First-principles data

formula, space group, case, observed, theory, remark, volume [Å³/atom]
monoclinic LaBrClI, Pm, 3 + 3 superlattice, -, DFT (PBEsol), -, 30.8
Sc2Co3Ir3B4, P6/mmm, 1 + 1 superlattice, -, DFT (PBEsol), -, 11.5
orthorhombic ZrNbMo2Si2, Pmn21, -, -, r2SCAN+D3(BJ)-ATM, -, 16.0
Rb2AgAuC4, Pmmm, 1 + 1 superlattice, -, HSE06 hybrid DFT, -, 28.2
Hf3Zr3Pt4Ni2, P-1, 2 + 2 superlattice, -, HSE06 hybrid DFT, -, 18.0
monoclinic AgAuP2O4, Pm, 2 + 2 superlattice, -, HSE06+D3, -, 15.6
Sc3TiNi2, P4/mmm, -, -, HSE06 hybrid DFT, -, 17.3
tetragonal ordered Al0.5Ga0.5Te, P4/nmm, 4 + 4 superlattice, -, SevenNet-0 (machine-learned potential), -, 28.0
Ge-III, -, -, volume = 20.45 Å³/atom (diffraction), Tersoff (force field), -, 21.8
Na2Sr2ZnHgBi2, P-4m2, 1 + 1 superlattice, -, DFT (PBEsol), -, 29.0
Cr3Si-type Ti3Pt, -, -, volume = 15.91 Å³/atom (diffraction), EAM (force field), -, 17.2
trigonal HfSnTe4, P3m1, 2 + 2 superlattice, -, MACE-MPA-0 (machine-learned potential), doubtful: it relaxed to a cell whose proportions differ from the given one's by over 8%, 34.7
Ni4Si, Cmmm, -, -, PET-OMat-S (machine-learned potential), -, 11.7
PdTeS, P212121, -, -, SevenNet-l3i5 (machine-learned potential), doubtful: it relaxed to a cell whose proportions differ from the given one's by over 8%, 24.8
CrCoGe, P63/mmc, -, "volume = 12.43 Å³/atom (300 K, diffraction)", DFT-LDA, -, 11.4
CsAuHgTeSe, Pmma, 2 + 2 superlattice, -, HSE06 hybrid DFT, -, 36.0
orthorhombic LaTaFeSn2, Cmme, 1 + 1 superlattice, -, r2SCAN meta-GGA, -, 23.3
Be8CoIrAl2, P-4m2, 2 + 2 superlattice, -, r2SCAN meta-GGA, -, 9.1
RaN2, C2/c, -, -, r2SCAN meta-GGA, -, 20.2
cubic LaYAg2, Fm-3m, -, -, r2SCAN meta-GGA, -, 25.9
montroydite (HgO), Pnma, -, volume = 16.07 Å³/atom (diffraction), r2SCAN+D3(BJ), -, 16.2
hexagonal Nb2PN, P63/mmc, -, -, DFT (PBEsol), -, 13.1
monoclinic BaPbZn2Sb2F2, P21/m, 2 + 2 superlattice, -, vdW-DF-C09, -, 22.1
tetragonal ordered Sn0.5Si0.5O2, I41/a, -, -, DFT-LDA, -, 9.5
tetragonal RhIn2, P4/mmm, -, -, r2SCAN meta-GGA, -, 21.2
orthorhombic Co4Pd, Immm, -, -, DFT (PBEsol), -, 11.3
orthorhombic TiMnV4Mo2, Pmmm, 1 + 1 superlattice, -, PET-OMat-S (machine-learned potential), -, 14.0
Mn2Cu5Ni5, Pmm2, 1 + 1 superlattice, -, r2SCAN meta-GGA, not the ground state, 11.5
monoclinic TiZrSSe3, Pm, -, -, rev-vdW-DF2, -, 22.7
tetragonal Ta4WRu3, P4/mmm, -, -, r2SCAN+SOC, -, 16.0
trigonal SrPbH2O2ClBr, P3m1, 1 + 1 superlattice, -, r2SCAN meta-GGA, -, 19.5
tetragonal AgGaSeS, P-4m2, 2 + 2 superlattice, -, DFT (PBEsol), -, 22.6